## LaNi2BiAs (space group P4/nmm), (100) surface, 6.6 Å film
DFT-PBEsol results
remark: doubtful
density of states within about 0.2 eV of the Fermi level: 0.651 states/eV per atom

## Cu3Pt2Ag4 (space group Fmm2)
EAM (force field) results
volume: 14.7 Å³/atom

## MgSO4 (anhydrous magnesium sulfate) (space group I-4), Se_{S}, site fraction 1/4
DFT-PBEsol results
median energy of the optical transitions: 11.68 eV

## K2SnSe3 (space group P-1), Sn_{i}^{0}, 36-atom supercell, elemental reference states
DFT-HSE06 results
formation energy: 0.98 eV

## ordered ZrSe0.5Te1.5 (space group P-3m1), 2D sheet, 1 ML
r2SCAN+SOC results
remark: doubtful: it includes the strain energy of another functional's geometry
formation energy: -1.16 eV/atom

## Ta5Cr (space group Cmmm), V_{Ta}^{0} (site 1 of 3), Ta-rich limit, 24-atom supercell
DFT-HSE06 results
remark: doubtful: it includes the strain energy of another functional's geometry
formation energy: 4.34 eV

## ZrRuSb (space group F-43m), (110) surface, 19.9 Å film
r2SCAN+SOC results
density of states within about 0.2 eV of the Fermi level: 1.102 states/eV per atom

## Ba2YMoO6 (110) (space group Fm-3m), slab thickness = 5.9 Å
DFT-r2SCAN results
mean distance to the nearest neighbour: 2.093 Å
distance between the film's outermost nuclei: 4.977 Å
shortest distance between two atoms: 1.776 Å

## Ir5In3 (space group Cmmm), V_{Ir}^{0} (site 2 of 3), supercell of 32 atoms
DFT-r2SCAN results
density of states within about 0.4 eV of the Fermi level: 0.807 states/eV per atom

## In4Al3P7 (space group R3m), V_{Al}^{0} (site 2 of 3), 42-atom supercell, elemental reference states
DFT-HSE06 results
remark: doubtful: it includes the strain energy of another functional's geometry
formation energy: 4.92 eV

## CaPt7Sb2P2 (space group I4/mmm), Sb_{Pt}^{0} (6-fold site), 24-atom supercell, elemental reference states
BLYP results
remark: doubtful: it includes the strain energy of another functional's geometry
formation energy: 3.08 eV

## MgAl2S4 (space group I-42m)
DFT (LDA) results
volume: 20.8 Å³/atom
measured: MgAl2S4 (Pnma): volume = 19.10 Å³/atom (diffraction)

## PtPdSi (space group Pnma), neutral Si vacancy, 24-atom cell
DFT-PBEsol results
density of states within about 0.4 eV of the Fermi level: 0.339 states/eV per atom

## BaSrNiMoO6 (space group F-43m)
DFT-PBEsol results
transverse speed of sound in a polycrystal: 3.451 km/s
elastic Debye temperature: 496.0 K

## Zr4C2TeSe (space group P-6m2), (11-20) surface, 5.2 Å film
DFT (LDA) results
density of states within about 0.2 eV of the Fermi level: 0.544 states/eV per atom

## Ti2Te3Se3 (space group Pm)
SCAN+rVV10 results
density of states within about 0.4 eV of the Fermi level: 0.262 states/eV per atom

## Mg8Sn2Se5STe4 (space group Pm)
SevenNet-0 (machine-learned potential) results
energy of mixing from Mg4SnS3Te2 and Mg4SnSe3Te2 in the R3m structure: 0.124 meV/atom

## NiAs-type cobalt monoantimonide (11-20), slab thickness = 3.8 Å
HISS results
magnetic moment: 0.89 μB/atom

## Sc4PtNi3 (11-20) (space group R-3m), slab thickness = 8.9 Å
DFT-PBEsol results
work function: 3.58 eV

## Sr4Au3Bi (space group I4/mmm), Pd_{Au} (site 1 of 2), site fraction 1/15
PET-OMat-S (machine-learned potential) results
substitution energy: 0.64 eV

## TiMoCN (space group P63mc)
DFT-PBEsol results
density of states within about 0.4 eV of the Fermi level: 0.617 states/eV per atom
spin polarisation near the Fermi level: 4.31 %
largest spin moment on one atom: 0.362 μB

## GaAlBN3 (space group Cc), V_{Al}^{0}, 36-atom supercell, elemental reference states
r2SCAN+rVV10 results
formation energy: 8.21 eV

## AlSCl (space group P21/m)
RS-DDH results
calculated widest gap near the Fermi level: 6.070 eV
calculated gap between filled and empty levels: 6.070 eV

## Zr2AlC (space group R-3m)
HSEsol results
density of states within about 0.2 eV of the Fermi level: 0.242 states/eV per atom
mean Fermi velocity: 6.515 10⁵ m/s